First-principles data

Crystal	Space group	System	measured	Functional	Remark	Result
Mn-Al-Pb compound Mn18Al24Pb5	P4/mmm	-	-	DFT (r2SCAN)	the magnetic order is undecided	net spin moment 0.0 μB/atom
PrGaSi (praseodymium gallium silicide)	I4_1md	(1 1 0) face	-	DFT (r2SCAN)	-	WF 3.6 eV
Y2Rh3Ge (yttrium rhodium germanide)	R-3m	-	-	DFT (r2SCAN)	-	volume per atom 18 Å^3/atom
Sn2TeO7	P-1	-	-	r2SCAN+rVV10	-	density 6.79 g/cc; formation energy ΔE_cp relative to the most competing phases 42 meV per atom; cohesive energy (E_coh) 4.47 eV per atom
H2O on the +2%-strained LiCl(001) surface	-	-	-	VASP (PBE-D3)	-	E_b 0.538 eV
Si: silicon with 3 Cu added and 1 Si removed, in charge state +1, structure a61171	-	-	-	DFT (r2SCAN)	-	E − E_start -1.26 eV
WS2 containing 10^20.6 Nb atoms/cm³, grown at 900 °C and anion richness 0.8 (0 = anion-poor, 1 = anion-rich)	-	-	-	our DFT code (r2SCAN)	in holes, at the solubility limit	log10 doping limit (cm⁻³) 20.74
NiPtGe (nickel platinum germanide)	Pnma	-	-	DFT (r2SCAN)	-	formation enthalpy -0.3 eV per atom
NiSe2 (nickel diselenide)	P-3m1	-	NiSe2 (Pa-3): volume 17.65 Å³/atom (diffraction)	r2SCAN+rVV10	-	volume per atom 18 Å^3/atom
Ni2SbTe	P-6m2	-	-	DFT (r2SCAN)	-	net spin moment 0.0 μB/atom
2H-copper(I) gallium oxide	P6_3/mmc	-	-	r2SCAN+rVV10	-	formation enthalpy -1.6 eV per atom
Ba-Au compound BaAu	Fm-3m	(1 0 0) face	-	DFT (PBE)	-	WF 2.5 eV
BaSbO3	Fm-3m	-	smallest direct gap 2.54 eV (breathing-distorted cubic perovskite, powder, 300 K, diffuse reflectance spectroscopy)	hybrid DFT (HSE06)	-	calculated E_g^dir 2.70 eV
Ca3Si4 (calcium silicide)	P2_1/m	-	-	DFT (r2SCAN)	-	volume per atom 23 Å^3/atom
HfO2: polar orthorhombic HfO2 with 1 Al and 3 H added, and 1 Hf removed, structure 920df9	-	-	-	DFT (r2SCAN)	-	E − E_start -1.24 eV
h-ZrRuP	P-62m	-	-	DFT (r2SCAN)	-	net spin moment 0.0 μB/atom